Calculated properties

Q: What does r2SCAN+rVV10 give for Vac(In) (q = 0) (site 2 of 2) in Al3In2Sc3N8 [#10] (supercell size: 32 atoms, reference: pure elements)?
A: The E_f is 5.19 eV.

Task: estimate the vdW-DF-cx result for Hg7Se2Te5 [Cm] (remark: doubtful: it includes the strain energy of another functional's geometry).
Answer: formation energy -0.07 eV per atom

Task: estimate the DFT-HSE06 result for CuCr3TiTe8 [#160].
Answer: magnetic moment per atom 0.65 μB/atom

Task: estimate the DFT-r2SCAN result for a GaCuPdCa(11-20) slab [#160] (12.8 Å slab).
Answer: average distance from each atom to its closest neighbor 2.586 Å, extent of the slab's atomic coordinates along the surface normal 10.59 Å and minimum interatomic distance 2.461 Å

Q: What does DD-RSH-CAM give for Mo(Ta) in tantala (Ta2O5) [#65] (12.5% Mo substitution) (remark: doubtful: the cells may differ in a second way, such as a distortion that only some of them made, so their differences needn't come from the stated change)?
A: The theoretical max. energy gap near EF is 3.474 eV and the theoretical E_LUMO − E_HOMO is 3.474 eV.
In the lab, undoped Ta2O5 (Amm2) shows a band gap of 4.0 eV (powder, diffuse reflectance).

Q: What does GAM give for Al8PtCo5 [#10]?
A: The theoretical Eg is 0.00 eV.

Q: What does DFT-PBEsol give for a (100) film of Ag4In5 (about 10 Å thick)?
A: The electron work function is 4.14 eV.

Q: What does DFT-PBEsol give for Zn2Ni2SrBaGe4 [#21]?
A: The formation energy is -0.43 eV per atom.